Calculated properties

1. rhombohedral IrCuS2 [No. 166], (11-20) surface plane, d_slab = 14.3 Å: DFT-r2SCAN ⟨dNN⟩ 2.189 angstrom, separation of the film's two opposite outermost atomic planes 12.38 angstrom, separation of the closest pair of atoms 2.128 angstrom
2. Ti2Pt2S5O3 [Cm]: DFT-r2SCAN (remark: doubtful: the cell and its end members may not have kept one structure) ΔE_mix vs. I41md TiPtO4 and I41md TiPtS4 -10.05 meV/atom
3. orthorhombic Ca2Na2C3O9 [No. 38], Cl_O (site 3 of 4), with 11.1% chlorine: DFT-HSE06 unit-cell parameter a 5.051 angstrom, b-axis lattice constant 12.82 angstrom, unit-cell edge length c 7.724 angstrom, average distance from the dopant site to its nearest neighbor 2.705 angstrom, lattice volume change on a per-atom basis 22.43 %
4. La2Pd3TiGe4 [C222], Pt substituting for Pd (5-fold site), 1 in 9: DFT-HSE06 DOS within ~0.4 eV of EF 0.356 states/eV per atom
5. tetragonal AlAu4Ba2Ge3 [No. 115], Sr_Ba, with 25% strontium: DFT-PBEsol DOS within ~0.4 eV of EF 0.430 states/eV per atom
6. tetragonal Pt2Th [No. 139], (001) surface plane, d_slab = 21.5 Å: DFT (LDA) DOS within ~0.2 eV of EF 0.331 states/eV per atom
7. tetragonal BiOBr [P4/nmm], neutral Br vacancy, 24-atom cell: DFT (LDA) calculated max. energy gap near EF 1.788 eV, calculated energy of the lowest unoccupied state relative to the highest occupied state 0.000 eV; vs experimental value: undoped BiOBr (P4/nmm): band gap 2.87 eV
8. trigonal Ga9NAs8 [No. 157], As_i^×, supercell of 36 atoms: DFT (LDA) (remark: doubtful) total magnetization of the cell 0.259 μB, maximum local spin moment 0.054 μB
9. SnPtSe4 [C2/m], sheet, 2 layers: r2SCAN+rVV10 direction-averaged hole mass mh (harmonic mean) 0.390 m_0
10. monoclinic SnSi6 [No. 12], V_Sn^×, tin-rich, 42 atoms/cell: optB88-vdW (remark: doubtful: it includes the strain energy of another functional's geometry) formation energy E_f 2.55 eV
11. monoclinic In2PdPt2Zr3Mg [No. 8], V_Zr^× (13-fold site), 27-atom host supercell, chemical potentials taken from the elemental phases: DFT-r2SCAN formation energy E_f 2.73 eV
12. tetragonal AlB2P2As [No. 119], (100) surface plane, d_slab = 3.4 Å: DFT-PBEsol calculated VBM–CBM gap 0.90 eV
13. Au2Ga5 [C2/c], (001) surface, 12.3 Å film: DFT-PBEsol surface formation energy 0.64 J/m²
14. WCr4 [I4/m], neutral W-on-Cr antisite, 25-atom cell: DFT-r2SCAN mean outward relaxation of the nearest neighbours around the defect 0.032 angstrom, maximum host-atom displacement 0.047 angstrom
15. orthorhombic Pt3Rh [No. 69]: DFT-r2SCAN DOS within ~0.4 eV of EF 1.532 states/eV per atom, Voigt–Reuss–Hill shear modulus 82.47 GPa, Young's modulus (Voigt–Reuss–Hill average) 224.9 GPa, Hill-averaged Poisson ratio 0.364, longitudinal sound speed in the polycrystalline material 4.479 km s⁻¹, transverse wave speed cT in a polycrystalline solid 2.074 km s⁻¹; vs experimental value: Pt3Rh (alloy, Fm-3m): Young's modulus 201.3 GPa (compiled from Darling)
16. tetragonal CrW4V5 [No. 123]: DFT-HSE06 calculated VBM–CBM gap 0.00 eV
17. monoclinic ordered Cs0.2K0.8H [No. 12]: DFT-PBEsol Debye temperature from elastic constants 249.6 K
18. Ca3Pd2 [P4/mbm]: DFT-HSE06 DOS within ~0.4 eV of EF 0.372 states/eV per atom
19. diaspore-type HGaO2, (010) surface plane, d_slab = 7.4 Å: r2SCAN+D3(BJ) ionization potential 6.94 eV
20. monoclinic Rh7Ru5 [No. 10], He_i^×, ruthenium-rich, 24 atoms/cell: DFT-r2SCAN formation energy E_f 5.24 eV
21. AlZn2CaSi, slab cut parallel to the (100) plane, ~12 Å thick ({100} of the parent tetragonal lattice): DFT-HSE06 electron work function 4.00 eV
22. trigonal Zn2BeMgTe4 [No. 156], (11-20) surface plane, d_slab = 10.6 Å: DFT-HSE06 ionization potential 5.83 eV
23. perovskite SnBaO3, Ti_Ba, substitution level 1/7: DFT-r2SCAN (remark: doubtful: the moment doesn't fit the electron count, so bands are partly filled on this k-mesh) total magnetization of the cell 1.395 μB, maximum local spin moment 0.908 μB
24. A15 PtNb3 [No. 223], Be_Pt, substitution level 1/8: r2SCAN+SOC DOS within ~0.4 eV of EF 0.916 states/eV per atom
25. monoclinic Ta2VTi2C5 [No. 8]: DFT-PBEsol calculated VBM–CBM gap 0.00 eV
26. cubic Cs2SiH6 [No. 225], V_Si^×, 36-atom host supercell, chemical potentials taken from the elemental phases: MACE-MPA-0 (machine-learned potential) (remark: doubtful) formation energy E_f 1.46 eV
27. tetragonal PbZnSe2 [No. 123]: MACE-MPA-0 (machine-learned potential) Voigt–Reuss–Hill shear modulus 24.59 GPa, Young's modulus (Voigt–Reuss–Hill average) 64.03 GPa, ΔE_mix vs. Fm-3m PbSe and Fm-3m ZnSe 163.8 meV/atom, Hill-averaged Poisson ratio 0.302, longitudinal sound speed in the polycrystalline material 3.485 km s⁻¹, transverse wave speed cT in a polycrystalline solid 1.856 km s⁻¹
28. monoclinic Ga3Tl3Se4Te2 [No. 8]: rVV10 atomic volume 31.1 Å^3/atom
29. delta′-SrSiO3 [No. 14], In_Si (site 1 of 2), substitution level 1/8: MS1 total magnetization of the cell 0.999 μB, maximum local spin moment 0.666 μB
30. monoclinic Pt3Si, Ni_Pt (site 1 of 3), substitution level 1/24: DFT-HSE06 substitution energy E_sub 0.40 eV
31. ZrIn2Al [I4/mmm], (100) surface, 4.1 Å film: PET-OMat-S (machine-learned potential) surface formation energy 1.14 J/m²
32. monoclinic Zn3Cd2SSe4 [No. 5], Li_Zn (next to 1 S and 3 Se), substitution level 1/9: DFT-HSE06 (remark: doubtful: the k-mesh, or the interpolation on it, may be too coarse) calculated max. energy gap near EF 2.188 eV